Computed values

When fluorite-type MgF$_{2}$ is calculated with r2SCAN+rVV10, the calculated minimum vertical band gap is 8.059 eV. In experiments on MgF2 (P42/mnm), the band gap is 12.4 eV (reflectance).

We ran HSE06@PBE on Tl$_{6}$TeO$_{6}$ (R$\bar{3}$, rhombohedral) (uniaxial strain ε = +2.25% along [1$\bar{1}$00]) and found that its calculated minimum vertical band gap is 2.381 eV.

When InB$_{7}$N$_{8}$ (Amm2, orthorhombic) (under 1 GPa) is calculated with rev-vdW-DF2, the calculated minimum vertical band gap is 0.945 eV.

When ordered ZnSe$_{0.5}$S$_{0.25}$Te$_{0.25}$ (Pm, monoclinic) (under biaxial strain of +1.5% in the (010) plane, other dimensions fixed) is calculated with PBE+D4, the calculated minimum vertical band gap is 0.660 eV.

We ran PBE0 on TiSn$_{3}$S$_{2}$Se$_{6}$ (P3m1, trigonal) (under 1.5 GPa) (remark: doubtful: the step to a band edge, which was taken from another method's bands, may not hold here) and found that its calculated minimum vertical band gap is 1.574 eV.

We ran r2SCAN meta-GGA on Sr2AlTaO6 (P4/mmm) and found that its calculated minimum vertical band gap is 2.047 eV.

We ran DFT (PBE) on Si4Ge3Sn (Pm) (+2% biaxial strain in the (001) plane, other dimensions held) (remark: doubtful: the gap is so narrow that the bands may be crossed or inverted) and found that its calculated minimum vertical band gap is 0.129 eV.

We ran DFT (PBEsol) on ordered Hf$_{0.25}$Zr$_{0.75}$S$_{2}$ (P$\bar{4}$2m, tetragonal) and found that its calculated minimum vertical band gap is 0.857 eV.

When B1 KBr (under 2 GPa) is calculated with HSE06 hybrid DFT, the calculated minimum vertical band gap is 5.735 eV. As measured, KBr (rock salt, Fm-3m) at ambient pressure has a band gap of 7.4 eV (mostly low-temperature values).

We ran r2SCAN+D3(BJ) on β-BiI (uniaxial strain ε = +1% along [100]) and found that its calculated minimum vertical band gap is 1.033 eV. In the lab, BiI (C2/m) shows a band gap of 0.12 eV (at 316 K, by angle-resolved photoemission, on a single crystal).

When wurtzite CdS (P6$_{3}$mc, hexagonal) is calculated with HSE06@PBE, the calculated minimum vertical band gap is 2.125 eV. In the lab, it shows a band gap of 2.5 eV (298 K).

When NaBaCeAsO6 (F-43m) is calculated with HSE06 hybrid DFT, the calculated minimum vertical band gap is 3.687 eV.

When YNbO$_{4}$ (Cmmm, orthorhombic) is calculated with DFT (PBE), the calculated minimum vertical band gap is 2.356 eV. In experiments on YNbO4 (monoclinic fergusonite, C2/c), the band gap is 4.56 eV (powder, 300 K, diffuse reflectance).

When SnSiS4 (P2) is calculated with PBE0, the calculated minimum vertical band gap is 3.383 eV.

When a sheet of GeSb2S4 is calculated with HSE06 hybrid DFT, the calculated minimum vertical band gap is 0.655 eV.

We ran GW (G₀W₀@PBEsol) on Ba2ZrSnO6 (P4/mmm) and found that its calculated minimum vertical band gap is 4.838 eV. In experiments on BaZr0.5Sn0.5O3 (alloy, Pm-3m), the band gap is 4.2 eV (UV-vis diffuse reflectance at room temperature).